{"formula": "α-Co", "sg": "P6₃/mmc, #194", "xc": "revPBE", "average volume per atom [Å³/atom]": 11, "measured": "volume 11.07 Å³/atom (diffraction)"}
{"formula": "BaZnF₄", "sg": "Cmc2₁, #36", "xc": "BLYP", "average volume per atom [Å³/atom]": 16, "measured": "volume 14.79 Å³/atom (50 K, diffraction)"}
{"formula": "wurtzite CdS", "sg": "P6₃mc, #186", "xc": "optB88-vdW", "average volume per atom [Å³/atom]": 26, "measured": "volume 25.12 Å³/atom (diffraction)"}
{"formula": "Pb₂Nb₂O₃(SeO₃)₄", "sg": "C2/c, #15", "xc": "r²SCAN", "average volume per atom [Å³/atom]": 16, "measured": "volume 15.45 Å³/atom (293 K, diffraction)"}
{"formula": "magnetite (Fe₃O₄)", "xc": "r2SCAN+D4", "average volume per atom [Å³/atom]": 11, "measured": "volume 10.57 Å³/atom (293 K, diffraction)"}
{"formula": "γ-Sn₃N₄", "xc": "MS2", "average volume per atom [Å³/atom]": 13}
{"formula": "cubic ZrN", "xc": "PET-OMat (a learned potential that was trained on PBE), at its own relaxed structure and not DFT's", "average volume per atom [Å³/atom]": 12, "measured": "volume 11.99 Å³/atom (diffraction)"}
{"formula": "CsCl-type TlI", "xc": "OFR2", "average volume per atom [Å³/atom]": 36, "measured": "volume 36.99 Å³/atom (diffraction)"}
{"formula": "Fe₂P", "sg": "P6̄2m, #189", "xc": "r2SCAN+rVV10", "average volume per atom [Å³/atom]": 11, "measured": "volume 11.42 Å³/atom (85 K, diffraction)"}
{"formula": "kagome Fe₃Sn₂", "xc": "BEEF-vdW", "average volume per atom [Å³/atom]": 17}
{"formula": "akimotoite (MgSiO₃)", "sg": "R3̄, #148", "xc": "BLYP", "average volume per atom [Å³/atom]": 9, "measured": "volume 8.75 Å³/atom (diffraction)"}
{"formula": "RhSi", "sg": "P21/c", "xc": "PBEsol", "average volume per atom [Å³/atom]": 13, "measured": "volume 13.04 Å³/atom (diffraction)"}
{"formula": "Tl₂TeBr₆", "sg": "P4/mnc, #128", "xc": "B3LYP", "average volume per atom [Å³/atom]": 39, "measured": "volume 33.10 Å³/atom (diffraction)"}
{"formula": "fluorapatite (Ca₅(PO₄)₃F)", "xc": "PBE0", "average volume per atom [Å³/atom]": 13, "measured": "volume 12.55 Å³/atom (diffraction)"}
{"formula": "MoSi2-type OsAl₂", "xc": "vdW-DF3-opt2", "average volume per atom [Å³/atom]": 14}
{"formula": "Cu", "xc": "BEEF-vdW", "average volume per atom [Å³/atom]": 12, "measured": "volume 11.50 Å³/atom (diffraction)"}
{"formula": "calcite-type VBO₃", "xc": "AM05", "average volume per atom [Å³/atom]": 9, "measured": "volume 8.64 Å³/atom (diffraction)"}
{"formula": "paraelectric SbSI", "sg": "Pnma", "xc": "r2SCAN+rVV10", "average volume per atom [Å³/atom]": 30, "measured": "volume 29.49 Å³/atom (diffraction)"}
{"formula": "orthorhombic perovskite TbScO₃", "xc": "r2SCAN+D4", "average volume per atom [Å³/atom]": 12, "measured": "volume 12.39 Å³/atom (diffraction)"}
{"formula": "ZnSe", "xc": "HSE06+D3", "average volume per atom [Å³/atom]": 22, "measured": "volume 22.55 Å³/atom (diffraction)"}
{"formula": "ZnO", "xc": "LAK", "average volume per atom [Å³/atom]": 12, "measured": "volume 11.90 Å³/atom (298 K, diffraction)"}
{"formula": "Sn₂P₂S₆", "sg": "Pc, #7", "xc": "AM05", "average volume per atom [Å³/atom]": 24, "measured": "volume 22.86 Å³/atom (diffraction)"}
{"formula": "spessartine garnet Mn₃Al₂Si₃O₁₂", "xc": "B3LYP", "average volume per atom [Å³/atom]": 10, "measured": "volume 9.79 Å³/atom (261 K, diffraction)"}
{"formula": "galena (PbS)", "sg": "Fm-3m", "xc": "r2SCAN0", "average volume per atom [Å³/atom]": 26, "measured": "volume 26.15 Å³/atom (diffraction)"}
{"formula": "Mg₇Si₄O₁₄(OH)₂", "sg": "C2, #5", "xc": "optB88-vdW", "average volume per atom [Å³/atom]": 9, "measured": "Mg7Si4O14(OH)2 (Pmma): volume 9.28 Å³/atom (diffraction)"}
{"formula": "alpha-V₂O₅", "sg": "Pmmn, #59", "xc": "RPBE", "remark": "it relaxed far from the starting structure", "average volume per atom [Å³/atom]": 18, "measured": "volume 12.91 Å³/atom (diffraction)"}
{"formula": "body-centered tetragonal NbO₂", "sg": "I4₁/a, #88", "xc": "revTPSS", "average volume per atom [Å³/atom]": 12, "measured": "volume 11.59 Å³/atom (diffraction)"}
{"formula": "A15 Nb₃Sn", "xc": "r2SCAN+D4", "average volume per atom [Å³/atom]": 19, "measured": "volume 18.42 Å³/atom (diffraction)"}
{"formula": "Gd(NO₃)(OH)₂", "sg": "P2₁, #4", "xc": "optB86b-vdW", "average volume per atom [Å³/atom]": 10, "measured": "volume 10.11 Å³/atom (296 K, diffraction)"}
{"formula": "Na₂W₂O₇", "sg": "Cmce, #64", "xc": "PBE", "average volume per atom [Å³/atom]": 15, "measured": "volume 14.36 Å³/atom (diffraction)"}
{"formula": "α-Mg₂SiO₄", "xc": "PBE+D3", "average volume per atom [Å³/atom]": 10, "measured": "volume 10.34 Å³/atom (diffraction)"}
{"formula": "fluorite UO₂", "xc": "rVV10", "average volume per atom [Å³/atom]": 14, "measured": "volume 13.63 Å³/atom (diffraction)"}